Simulation summary

Task: estimate the PBEsol result for ordered Sc0.5In0.5N (C2/m) (remark: without LO-TO splitting).
Answer: top zone-centre optical mode 593 cm⁻¹

Q: What does PBE+D4 give for ordered In0.5Al0.5Sb (I-42d) (biaxially strained by +1% in the (001) plane) (remark: without LO-TO splitting)?
A: The top zone-centre optical mode is 307 cm⁻¹.

Task: estimate the LDA result for Li2SiO3 (Cmc2_1) (biaxially strained by -2.4% in the (100) plane) (remark: without LO-TO splitting).
Answer: top zone-centre optical mode 1047 cm⁻¹

Task: estimate the MACE-MPA-0 (machine-learned potential) result for NiCoFePd (Pmm2) (remark: without LO-TO splitting).
Answer: top zone-centre optical mode 212 cm⁻¹

Q: What does GFN1-xTB (tight binding) give for ordered GaAs0.875P0.125 (P3m1) (biaxially strained by -2.4% in the (0001) plane) (remark: without LO-TO splitting)?
A: The top zone-centre optical mode is 327 cm⁻¹.

Task: estimate the LDA result for ordered SrBr1.5I0.5 (P-6m2) (+2.25% biaxial strain parallel to (10-10), zero out-of-plane strain) (remark: without LO-TO splitting).
Answer: top zone-centre optical mode 162 cm⁻¹

Q: What does PBE give for a 2D sheet of InSe (+2% in-plane biaxial strain) (remark: without LO-TO splitting)?
A: The top zone-centre optical mode is 208 cm⁻¹.

Q: What does PET-OMat-S (machine-learned potential) give for Ga4N (Pm-3m) (remark: without LO-TO splitting)?
A: The top zone-centre optical mode is 204 cm⁻¹.

Task: estimate the Tersoff (force field) result for ordered Ge0.25Si0.75 (R3m) (under 3 GPa) (remark: without LO-TO splitting).
Answer: top zone-centre optical mode 540 cm⁻¹
In experiments on Ge0.25Si0.75 (diamond-type random alloy, Fd-3m), the highest zone-centre phonon is 502 cm⁻¹ (film, 300 K, Raman scattering).

Task: estimate the SevenNet-l3i5 (machine-learned potential) result for Zr2HfSr3O9 (Cmmm) (remark: without LO-TO splitting).
Answer: top zone-centre optical mode 795 cm⁻¹

Task: estimate the PBEsol result for ReO3 (P6_322) (remark: without LO-TO splitting).
Answer: top zone-centre optical mode 916 cm⁻¹

Q: What does EDIP (force field) give for R8 Si (R-3) (remark: doubtful: it relaxed to a cell whose proportions differ from the given one's by over 8%; without LO-TO splitting)?
A: The top zone-centre optical mode is 588 cm⁻¹.
Experimentally, Si (Fd-3m) has a highest zone-centre phonon of 520 cm⁻¹ (Raman scattering).

Task: estimate the PET-OMAD-S (machine-learned potential) result for Nb2S5 (I4/mmm) (remark: without LO-TO splitting).
Answer: top zone-centre optical mode 499 cm⁻¹

Task: estimate the SevenNet-l3i5 (machine-learned potential) result for Cd2SiO4 (Pbam) (remark: without LO-TO splitting).
Answer: top zone-centre optical mode 732 cm⁻¹

Q: What does MACE-MPA-0 (machine-learned potential) give for Sn2Pb3S4Se (Cm) (remark: without LO-TO splitting)?
A: The top zone-centre optical mode is 238 cm⁻¹.

Q: What does PET-MAD-S 1.6 (machine-learned potential) give for Ru3WO8 (Pmmm) (remark: without LO-TO splitting)?
A: The top zone-centre optical mode is 722 cm⁻¹.

Q: What does PBEsol give for cubic perovskite SnCaO3 (remark: without LO-TO splitting)?
A: The top zone-centre optical mode is 742 cm⁻¹.

Q: What does PBEsol give for ZnCd2Te3 (Imm2) (under uniaxial strain of +0.75% in the [001] direction) (remark: without LO-TO splitting)?
A: The top zone-centre optical mode is 175 cm⁻¹.

Task: estimate the MACE-MPA-0 (machine-learned potential) result for ZrMg2O4 (Fd-3m) (remark: without LO-TO splitting).
Answer: top zone-centre optical mode 689 cm⁻¹

Task: estimate the r2SCAN+D3(BJ) result for Ca2SrF6 (I4/mmm) (biaxially strained by -2% in the (001) plane) (remark: without LO-TO splitting).
Answer: top zone-centre optical mode 431 cm⁻¹

Q: What does PBE give for HfC (P3m1) (remark: without LO-TO splitting)?
A: The top zone-centre optical mode is 913 cm⁻¹.

Task: estimate the MACE-MPA-0 (machine-learned potential) result for Ga2GeSiO7 (Cm) (remark: without LO-TO splitting).
Answer: top zone-centre optical mode 1001 cm⁻¹

Q: What does PBE give for Ge3SnTi2O9 (P4/mmm) (remark: without LO-TO splitting)?
A: The top zone-centre optical mode is 821 cm⁻¹.

Task: estimate the r2SCAN result for fluorite-type LaH2 (Fm-3m) (+1.5% uniaxial strain along [001]) (remark: without LO-TO splitting).
Answer: top zone-centre optical mode 958 cm⁻¹

Task: estimate the PET-OMat-S (machine-learned potential) result for NbCoSi2 (Pmmm) (remark: without LO-TO splitting).
Answer: top zone-centre optical mode 390 cm⁻¹

Q: What does SevenNet-l3i5 (machine-learned potential) give for Ta2CuLaO7 (I-4m2) (remark: without LO-TO splitting)?
A: The top zone-centre optical mode is 817 cm⁻¹.

Q: What does LDA give for zinc-blende InP (biaxially strained by +2% in the (001) plane) (remark: without LO-TO splitting)?
A: The top zone-centre optical mode is 302 cm⁻¹.
When unstrained InP (zinc blende (B3), F-43m) is measured, the highest zone-centre phonon is 306.9 cm⁻¹ (confocal micro-Raman).

Task: estimate the SevenNet-0 (machine-learned potential) result for Ni4Pt4GeSi7 (Pm) (remark: without LO-TO splitting).
Answer: top zone-centre optical mode 363 cm⁻¹

Q: What does SevenNet-0 (machine-learned potential) give for SnGeSi2O8 (Pmmm) (remark: without LO-TO splitting)?
A: The top zone-centre optical mode is 904 cm⁻¹.

Task: estimate the PBEsol result for ZnK4P2 (R-3m) (biaxially strained by +0.5% in the (0001) plane) (remark: without LO-TO splitting).
Answer: top zone-centre optical mode 414 cm⁻¹
In experiments on unstrained ZnK4P2 (R-3m), the highest zone-centre phonon is 415 cm⁻¹ (powder, far-infrared absorption).

Q: What does PBE give for KO4Cl (F-43m) (remark: without LO-TO splitting)?
A: The top zone-centre optical mode is 1016 cm⁻¹.

Task: estimate the PET-MAD-S 1.6 (machine-learned potential) result for Sr2Ag2AsPb (P-6m2) (remark: without LO-TO splitting).
Answer: top zone-centre optical mode 165 cm⁻¹